Computed values

1. Al7As7Ga6MoPSb6 (R3): r2SCAN+rVV10 volume 25.3 Å³/atom
2. CaHf3N5Sc (P63mc): DFT-r2SCAN volume 12.2 Å³/atom
3. SbScZnZr5 (Immm): DFT-r2SCAN volume 21.2 Å³/atom
4. F30Na6SrTh6 (R-3): r2SCAN+rVV10 volume 14.0 Å³/atom
5. Co3CuNi2Te2 (P3m1): DFT-r2SCAN volume 16.9 Å³/atom
6. AlAs8SbSi2Te6 (R3): r2SCAN+rVV10 volume 30.0 Å³/atom
7. Sc6GeS5 (C2/m): DFT-r2SCAN volume 18.3 Å³/atom
8. BaGe3 (I4/mmm): r2SCAN+rVV10 volume 24.2 Å³/atom
9. GaNi3Te2 (P63/mmc): DFT-r2SCAN volume 17.6 Å³/atom
10. Be12GeSi8B3C9N3 (P63cm): DFT-r2SCAN volume 8.8 Å³/atom
11. CuKSc2Se4 (Cmcm): r2SCAN+rVV10 volume 22.7 Å³/atom
12. Ti4HgCdZn2B7 (P-3m1): DFT-r2SCAN volume 11.7 Å³/atom
13. AlBa2InO5 (P-6m2): DFT-HSE06 volume 16.6 Å³/atom; vs measured: AlBa2InO5 (P63/mmc): volume = 15.78 Å³/atom (diffraction)
14. S4TiTl4 (P-1): r2SCAN+rVV10 volume 28.0 Å³/atom
15. CuAu-ordered InGaP2 (P-4m2): r2SCANh volume 22.8 Å³/atom
16. famatinite-type AsCu3Se4: DFT-r2SCAN volume 21.4 Å³/atom